Computed values

compound	space group	case	theory	result	experiment
Sc2Te	P4/nmm, #129	-	MACE-MPA-0 (machine-learned potential)	B_0 43 GPa	-
MgYNO	P4/mmm, #123	-	r2SCAN+rVV10	formation energy from the elements -2.41 eV/atom	-
double perovskite Sr2AlTaO6	Fm-3m	-	PET-OMat-S (machine-learned potential)	V/N 12.1 A^3/atom	-
Ba2IrZnN	P4/mmm	-	rev-vdW-DF2	V/N 25.7 A^3/atom	-
GeSi13	R3m, #160	-	r2SCAN+rVV10	computed E_g 0.68 eV	-
ferroelectric LiNbO3	-	+1.2% strain applied along the [0001] axis	GGA-PBEsol	V/N 10.6 A^3/atom	unstrained LiNbO3 (R3c): volume = 10.63 Å³/atom (293 K, diffraction)
SrGeSO6	P312, #149	-	r²SCAN	CBM effective mass 0.50 m₀	-
K2FBr	R-3m, #166	-	DD-RSH-CAM	computed smallest direct gap 7.629 eV	-
HgTe	F-43m, #216	4 GPa	HSE	V/N 32.5 A^3/atom	HgTe (F-43m) at ambient pressure: volume = 33.50 Å³/atom (diffraction)
ordered In0.5Al0.5N	P3m1, #156	7.5 GPa	PET-OMAD-S (machine-learned potential)	V/N 12.4 A^3/atom	-
Cr3Si-type Nb3Rh	-	under biaxial strain of +1.5% in the (001) plane, other dimensions fixed	WC	DOS near E_F (about ±0.2 eV) 0.791 states/eV per atom	-
Sn2Ge4SeTe5	P3m1, #156	-	GGA-PBEsol	B_0 43 GPa	-